TiMo3As8 (Pm) / PBEsol / calculated band-gap energy: 0.00 eV
In3Pd4Co (P2/m), +1.6% biaxial strain parallel to (001), zero out-of-plane strain / PBEsol / calculated band-gap energy: 0.00 eV
InTlNa2Cl4 (Imma) / mTASK / calculated band-gap energy: 4.33 eV
Cu3Ni4Co (P2/m) / HSE06 / calculated band-gap energy: 0.00 eV
Bi2S3 (Pccn) / CAM-B3LYP / calculated band-gap energy: 5.01 eV; vs experimental value: Bi2S3 (orthorhombic, Pnma): band gap 1.3 eV
LiYTi2O6 (R3), +1% uniaxial strain along [11-20] / PBEsol0 / calculated band-gap energy: 5.47 eV
AlIn2YN4 (I4/mmm) / HSE06 / calculated band-gap energy: 1.22 eV
VPSe (Immm) / TM / calculated band-gap energy: 0.00 eV